crystal; space group; system; method; remark; result; expt.
CdZnS2; R3m; (11-20) surface, 7.9 Å film; DFT (LDA); doubtful: it includes the strain energy of another functional's geometry; surface energy σ 0.51 J/m2; -
NiCu(11-20) slab; P-6m2; 6.2 Å film; DFT-r2SCAN; doubtful: it includes the strain energy of another functional's geometry; surface energy σ 2.15 J/m2; -
rock-salt PbTe; -; -; GFN1-xTB (tight binding); -; atomic volume 30.1 A^3/atom; volume 33.90 Å³/atom (diffraction)
cubic ReO3; -; vanadium substituting for Re, 1 in 8; RPBE; doubtful; energy of substitution -1.40 eV; -
Sc2TiSiO7(010) slab; Cm; 8.8 Å film; DFT-PBE; -; surface energy σ 1.15 J/m2; -
rutile-type ZrO2(100) slab; -; 9.8 Å film; HSE06@PBE; -; theoretical VBM–CBM gap 5.88 eV; bulk ZrO2 (phase not stated): band gap 5.8 eV (indirect)
ordered Ge0.5Si0.5P(010) slab; Cm; 6.9 Å film; DFT (LDA); doubtful: it includes the strain energy of another functional's geometry; surface energy σ 0.85 J/m2; -
Li3AlGa2S3Se3(010) slab; Cm; 5.5 Å film; DFT-PBEsol; -; electron affinity (EA) 3.49 eV; -
Cd3ZnS2Te2; Cmm2; -; PBE0@PBE; -; "theoretical widest gap in the density of states around E_F 1.949 eV; theoretical HOMO-LUMO gap 1.949 eV"; -
Tl; P63/mmc; (0001) surface, 5.6 Å film; DFT-r2SCAN; -; workfunction 3.77 eV; Tl (P63/mmc): work function 3.84 eV (compiled value for the polycrystalline element)
CdZn4S3Te2; R3m; -; Stillinger-Weber (force field); -; lowest optical-branch frequency at the BZ center (negative for an imaginary mode) 41.55 cm⁻¹; -
CdSb2(100) slab; Pna21; 11.3 Å film; DFT-r2SCAN; -; surface energy σ 0.26 J/m2; -
In4AlP2As3; R3m; -; DFT-PBE; -; "a-axis length 4.241 angstrom; lattice constant c 52.12 angstrom; D_calc 4.744 g/cm3; average nearest-neighbor distance 2.572 angstrom; minimum interatomic distance 2.474 angstrom"; -
SrCaSn2O6; Fm-3m; -; DFT-PBE; -; Debye characteristic temperature from elastic data 542.3 K; -
GeSi2N4; Pm; neutral Ge vacancy (site 1 of 2), 42-atom cell, from the pure elements; RPBE+D3; doubtful: it includes the strain energy of another functional's geometry; energy of formation 8.28 eV; -
Na3AuO; Pm-3m; -; SevenNet-l3i5+D3(BJ) (machine-learned potential); -; atomic volume 18.6 A^3/atom; -
Hf2ZrCN2(10-10) slab; P-3m1; 8.4 Å film; DFT-PBE; -; workfunction 3.78 eV; -
chalcopyrite ZnSnSb2; -; Au_Zn defect, 1 in 8; DFT-r2SCAN; -; "a-axis length 6.305 angstrom; lattice constant c 12.74 angstrom; mean distance between the dopant and its 4 nearest neighbours 2.663 angstrom; ΔV_atom/V_atom 0.193 %"; -
ordered In0.25Ga0.75Se; Cm; nanosheet, 2 layers; HSE06@PBE; -; theoretical VBM–CBM gap 2.06 eV; -
alpha-SnO; -; neutral Sn_i defect, 32-atom cell, O-rich; rev-vdW-DF2; -; energy of formation 6.86 eV; -
TiGeSi(001) slab; C2/c; 8.7 Å film; DFT (LDA); -; surface energy σ 2.06 J/m2; -
Ag3Cd(0001) slab; P63/mmc; 4.8 Å film; DFT-PBEsol; -; surface energy σ 0.88 J/m2; -
AlIn3C2O2; P3m1; -; SevenNet-0 (machine-learned potential); -; "Voigt–Reuss–Hill shear modulus 17.34 GPa; polycrystalline Young's modulus (Hill) 49.59 GPa; c11 151.3 GPa; c12 137.9 GPa; c13 82.61 GPa; c33 162.9 GPa"; -
In2GaAsSb2; P3m1; (11-20) surface, 8.8 Å film; DFT-PBE; -; theoretical direct gap E_g,dir 0.805 eV; -
B2 CoAl; -; Mo_Al defect, 1 in 16; DFT-PBEsol; -; "a-axis length 2.836 angstrom; mean distance between the dopant and its 8 nearest neighbours 2.443 angstrom; ΔV_atom/V_atom 1.407 %"; -
C54-TiSi2; -; -; DFT-PBEsol; -; "a-axis length 4.761 angstrom; cell parameter along the b axis 8.181 angstrom; lattice constant c 8.495 angstrom; D_calc 4.177 g/cm3; average nearest-neighbor distance 2.522 angstrom; minimum interatomic distance 2.516 angstrom"; a = 4.8, b = 8.27, c = 8.55 Å (quoted from Rosenkranz and Frommeyer, on the paper's own axes), density 3.9 g/cm³ (orthorhombic)
ilmenite-type ZnGeO3; R-3; -; DFT-PBEsol; -; "a-axis length 4.989 angstrom; lattice constant c 13.83 angstrom"; a = 4.957, c = 13.86 Å (ilmenite type, high-pressure phase)
ordered GaTe0.5Se0.5; -; nanosheet; DFT-PBE; doubtful; valence band maximum below the vacuum level 5.21 eV; -
w-AlN; -; -; DFT (LDA); -; m_e* 0.33 m₀; -
La3Ga; Pm-3m; (111) surface, 8.6 Å film; DFT-PBE; -; density of states within about 0.2 eV of the Fermi energy 1.286 states/eV per atom; -
GaSc3SeTe5; Pm; -; DFT-PBE; -; ΔE_f -1.02 eV/atom; -
SiGeN2O(100) slab; P21; 14.3 Å film; SevenNet-l3i5 (machine-learned potential); -; surface energy σ 1.66 J/m2; -